DFT results

With r2SCAN meta-GGA, we obtain for ScCuPb (space group P-62m) (under biaxial strain of +1.6% in the (10-10) plane) an electronic density of states near the Fermi level (within about 0.2 eV) of 0.191 states/eV per atom, a strain energy per atom of 4.415 meV per atom and an average in-plane stress (tensile positive) of 2.337 GPa.
With MS-B86bl, we obtain for Mn3Si (space group Pm-3n) (no spin) an electronic density of states near the Fermi level (within about 0.2 eV) of 1.425 states/eV per atom.
With r2SCAN+rVV10, we obtain for Fe5Si (space group P4/mmm) an electronic density of states near the Fermi level (within about 0.2 eV) of 0.481 states/eV per atom, a spin polarization P close to the Fermi level of -29.50 % and a maximum atom-resolved spin moment of 2.799 μB.
Calculations on Ir5Ag (space group P4/mmm) with GGA-PBEsol yield an electronic density of states near the Fermi level (within about 0.2 eV) of 0.894 states/eV per atom, a G_VRH of 156.4 GPa, a Hill-averaged Young's modulus of 400.4 GPa, a c11 of 601.2 GPa, a c12 of 154.9 GPa and a c13 of 205.3 GPa.
Calculations on Ba2SrAlO (space group P4/mmm) with LAK yield an electronic density of states near the Fermi level (within about 0.2 eV) of 0.644 states/eV per atom.
Calculations on MgCuZn2O4 (space group I-42m) (P = 6 GPa) with BEEF-vdW yield an electronic density of states near the Fermi level (within about 0.2 eV) of 0.648 states/eV per atom, a spin polarization P close to the Fermi level of -98.17 % and a maximum atom-resolved spin moment of 0.557 μB.
With PBEsol+SOC, we obtain for bcc Fe (space group Im-3m) (+3% biaxial strain in the (110) plane) an electronic density of states near the Fermi level (within about 0.2 eV) of 0.933 states/eV per atom, a maximum atom-resolved spin moment of 2.169 μB and a maximum absolute site-resolved orbital moment m_orb of 0.047 μB. As measured, unstrained Fe (Im-3m) has an ordered moment of 2.2 μB (for Fe, neutron scattering).
Calculations on MgIr2Sn2 (space group P-3m1) with OFR2 yield an electronic density of states near the Fermi level (within about 0.2 eV) of 0.392 states/eV per atom.